r²SCAN+rVV10 gives CaNaIBr2 [#63] a volume of 31.4 Å^3/atom. hybrid DFT (HSE06) predicts that Sn2MgSrO6 [#146] has a volume of 12.7 Å^3/atom. DFT (r2SCAN) predicts that BiP [#36] has a volume of 27.7 Å^3/atom. r²SCAN+rVV10 predicts that CuCl [Pa-3] has a volume of 16.9 Å^3/atom. When CuCl (P63mc) is measured, the volume is 21.25 Å³/atom (diffraction). DFT (r2SCAN) predicts that Sc2Rh2H [P4/mmm] has a volume of 13.9 Å^3/atom. r²SCAN+rVV10 predicts that NbTaS [#129] has a volume of 16.9 Å^3/atom. DFT (r2SCAN) predicts that antiferrodistortive TiSrO3 has a volume of 11.9 Å^3/atom. In the lab, TiSrO3 (I4/mcm) shows a volume of 11.84 Å³/atom (diffraction). DFT (r2SCAN) predicts that AgRa [#221] has a volume of 37.1 Å^3/atom. DFT (r2SCAN) gives KCo2P2 [I4/mmm] a volume of 17.5 Å^3/atom. r²SCAN+rVV10 gives PdBaSb [#187] a volume of 29.6 Å^3/atom. DFT (r2SCAN) predicts that NaCs2AsO4 [#11] has a volume of 19.3 Å^3/atom. In experiments on it, the volume is 19.27 Å³/atom (diffraction). DFT (r2SCAN) gives NiHf6Sb2 [#189] a volume of 20.5 Å^3/atom. DFT (r2SCAN) gives AcTeSe [P4/nmm] a volume of 31.4 Å^3/atom. DFT (r2SCAN) predicts that GaBe2CuS4 [#121] has a volume of 16.4 Å^3/atom. DFT (r2SCAN) predicts that MgBa2F6 [#164] has a volume of 14.3 Å^3/atom. DFT (r2SCAN) gives LaH2S2Cl [#11] a volume of 19.8 Å^3/atom. r²SCAN+rVV10 gives HfHCl [#166] a volume of 15.1 Å^3/atom. DFT (r2SCAN) gives PdLi [#65] a volume of 13.8 Å^3/atom. In experiments on PdLi (P-6m2), the volume is 13.85 Å³/atom (diffraction). r²SCAN+rVV10 predicts that SnAgF3 [#161] has a volume of 15.1 Å^3/atom. DFT (r2SCAN) predicts that Ti3Cs2O7 [#113] has a volume of 19.7 Å^3/atom. r²SCAN+rVV10 gives TaSi2 [Cmcm] a volume of 14.8 Å^3/atom. Experiment gives TaSi2 (P6422) a volume of 14.47 Å³/atom (diffraction). DFT (r2SCAN) predicts that MgPo6Te2 [#129] has a volume of 37.4 Å^3/atom. hybrid DFT (HSE06) predicts that Cs2In2Te6O16 [#2] has a volume of 18.9 Å^3/atom. In experiments on Cs2In2Te6O16 (P-1), the volume is 17.95 Å³/atom (298 K, diffraction). optB86b-vdW predicts that HgBr2 [#36] has a volume of 31.9 Å^3/atom. Experimentally, HgBr2 (Cmc21) has a volume of 32.73 Å³/atom (diffraction). DFT (r2SCAN) gives cubic perovskite CdRbF3 a volume of 17.2 Å^3/atom. DFT-PBE predicts that Sn2SrAs2 [#166] has a volume of 28.8 Å^3/atom. Experimentally, it has a volume of 27.27 Å³/atom (diffraction). DFT (r2SCAN) predicts that PtSc2 [#62] has a volume of 20.4 Å^3/atom. When it is measured, the volume is 20.24 Å³/atom (diffraction). DFT (r2SCAN) predicts that Sn3Hf7B8 [#187] has a volume of 13.8 Å^3/atom. DFT (r2SCAN) gives Al2ZnIr3 [#123] a volume of 13.4 Å^3/atom. DFT (r2SCAN) gives SrCsI3 [#62] a volume of 50.5 Å^3/atom. DFT (r2SCAN) gives Al2B3O6N [#186] a volume of 8.4 Å^3/atom. rev-vdW-DF2 predicts that PbTlF3 [#161] has a volume of 20.2 Å^3/atom.